Computed values

Calculations on Sb incorporated on the S sublattice (SbS) (next to 1 S and 1 Se) in SeS (P2) (16.7% Sb-doped) with DFT (LDA) yield a calculated largest gap near EF of 0.305 eV and a calculated highest occupied to lowest unoccupied eigenvalue gap of 0.000 eV.
Calculations on a neutral Zr self-interstitial (Zr_i) in Ti2ZrHfO8 (Pmm2) (24-atom simulation cell) with AM05 yield a calculated largest gap near EF of 2.097 eV and a calculated highest occupied to lowest unoccupied eigenvalue gap of 0.000 eV.
Calculations on a neutral Hf antisite on the Pt site (HfPt) in a sheet of PtZrHfS6 (36-atom simulation cell) with HSE06@PBE yield a calculated largest gap near EF of 2.022 eV and a calculated highest occupied to lowest unoccupied eigenvalue gap of 2.022 eV.
Calculations on BiNaF6 (Fm-3m) with DFT-r2SCAN yield a calculated largest gap near EF of 5.546 eV and a calculated highest occupied to lowest unoccupied eigenvalue gap of 3.629 eV.
With DFT-PBEsol, we obtain for Cs incorporated on the Ag sublattice (CsAg) in NaCl-type AgCl (on 1 of 16 sublattice sites) a calculated largest gap near EF of 0.995 eV and a calculated highest occupied to lowest unoccupied eigenvalue gap of 0.995 eV. Experiment gives undoped AgCl (rock-salt, Fm-3m) a band gap of 3.2 eV (300 K, indirect).
Calculations on a neutral vacant Te site (VTe) (next to 2 Cd and 2 Zn) in Zn2CdSTe2 (Cm) (36-atom simulation cell) with r²SCAN+D3(BJ)-ATM yield a calculated largest gap near EF of 1.537 eV and a calculated highest occupied to lowest unoccupied eigenvalue gap of 1.537 eV.
With HSE06@PBE, we obtain for a neutral Na antisite on the K site (NaK) in NaKSb2O6 (R3) (40-atom simulation cell) a calculated largest gap near EF of 4.159 eV and a calculated highest occupied to lowest unoccupied eigenvalue gap of 4.159 eV.
With HSE06@PBE, we obtain for a neutral vacant Te site (VTe) in 2H-MoTe2 (24-atom simulation cell) a calculated largest gap near EF of 0.625 eV and a calculated highest occupied to lowest unoccupied eigenvalue gap of 0.625 eV. As measured, undoped MoTe2 (P63/mmc) has a band gap of 0.94 eV (room-temperature photoluminescence).
With DFT (LDA), we obtain for a neutral vacant N site (VN) in layered hexagonal AlN (P6_3/mmc) (32-atom simulation cell) a calculated largest gap near EF of 2.440 eV and a calculated highest occupied to lowest unoccupied eigenvalue gap of 0.000 eV. Measurements on undoped AlN (phase not stated) find a band gap of 6.2 eV (extrapolated to 0 K, Varshni fit).
Calculations on Si substituting for Al (site 3 of 3) in GaAlN2 (P3m1) (16.7% Si) with DFT-HSE06 (remark: doubtful) yield a calculated largest gap near EF of 2.094 eV, a cell spin magnetic moment of 0.487 Bohr magnetons and a max. atomic spin moment ms of 0.114 Bohr magnetons.
With B3LYP, we obtain for In incorporated on the Si sublattice (InSi) in Sn3GeSi2N8 (C2) (on 1 of 4 sublattice sites) (remark: doubtful) a calculated largest gap near EF of 1.439 eV, a cell spin magnetic moment of 0.500 Bohr magnetons and a max. atomic spin moment ms of 0.151 Bohr magnetons.
With DFT (LDA), we obtain for a neutral vacant Zn site (VZn) in ordered Mg0.5Zn0.5O (R-3m) (28-atom simulation cell) a calculated largest gap near EF of 3.254 eV and a calculated highest occupied to lowest unoccupied eigenvalue gap of 0.000 eV. Experimentally, Mg0.5Zn0.5O (alloy) has a band gap of 4.5 eV (film, metastable solid solution).
Calculations on ordered W0.5Mo0.5O3 (Pm) with HSE06@PBE yield a calculated largest gap near EF of 2.958 eV and a calculated highest occupied to lowest unoccupied eigenvalue gap of 2.958 eV.
Calculations on Li2TaNbO6 (R3) with HSE06@PBE yield a calculated largest gap near EF of 5.508 eV and a calculated highest occupied to lowest unoccupied eigenvalue gap of 5.508 eV.
Calculations on MnSr2O4 (I4/mmm) with PW91 yield a calculated largest gap near EF of 0.519 eV and a calculated highest occupied to lowest unoccupied eigenvalue gap of 0.519 eV.
With DFT-PBEsol, we obtain for Y incorporated on the Zr sublattice (YZr) in ordered Zr0.5Hf0.5O2 (P2_1/m) (on 1 of 4 sublattice sites) a calculated largest gap near EF of 4.208 eV and a calculated highest occupied to lowest unoccupied eigenvalue gap of 0.125 eV.
Calculations on a neutral Bi antisite on the Ag site (BiAg) in BiAgS2 (R-3m) (28-atom simulation cell) with DFT-PBE yield a calculated largest gap near EF of 0.594 eV and a calculated highest occupied to lowest unoccupied eigenvalue gap of 0.000 eV. Measurements on undoped BiAgS2 (cubic distorted rocksalt, Fm-3m) find an optical gap of 0.9 eV (bulk).
Calculations on a neutral Sn vacancy in K2SnO3 (Pnma) (24-atom cell) with DFT-HSE06 (remark: doubtful) yield a calculated largest gap near EF of 1.050 eV.
With DFT (LDA), we obtain for alpha-GeTe (R3m) a calculated largest gap near EF of 0.414 eV and a calculated highest occupied to lowest unoccupied eigenvalue gap of 0.414 eV. When GeTe (R3m) is measured, the optical gap is 0.5 eV.
With DFT (LDA), we obtain for a neutral Se vacancy in 2H-WSSe (P63mc) (24-atom cell) a calculated largest gap near EF of 0.359 eV and a calculated highest occupied to lowest unoccupied eigenvalue gap of 0.359 eV. Experiment gives WSSe (P3m1) an optical gap of 1.84 eV (film, 1 layer, photoluminescence band centre).
Calculations on ordered Hf0.25Zr0.75O2 (I-42m) with DFT-r2SCAN yield a calculated largest gap near EF of 4.717 eV and a calculated highest occupied to lowest unoccupied eigenvalue gap of 4.717 eV.
Calculations on RuSe2 (Pnnm) with rev-vdW-DF2 yield a calculated largest gap near EF of 0.622 eV and a calculated highest occupied to lowest unoccupied eigenvalue gap of 0.622 eV. Experimentally, RuSe2 (Pa-3) has an optical gap of 1.0 eV (298 K).
With revTPSS, we obtain for a neutral vacant O site (VO) (site 2 of 2) in LuYO3 (R32) (30-atom simulation cell) a calculated largest gap near EF of 2.471 eV and a calculated highest occupied to lowest unoccupied eigenvalue gap of 1.290 eV.
Calculations on a neutral vacant O site (VO) (site 1 of 6) in SnSiGeO6 (P1) (27-atom simulation cell) with DFT-PBEsol yield a calculated largest gap near EF of 2.874 eV and a calculated highest occupied to lowest unoccupied eigenvalue gap of 2.874 eV.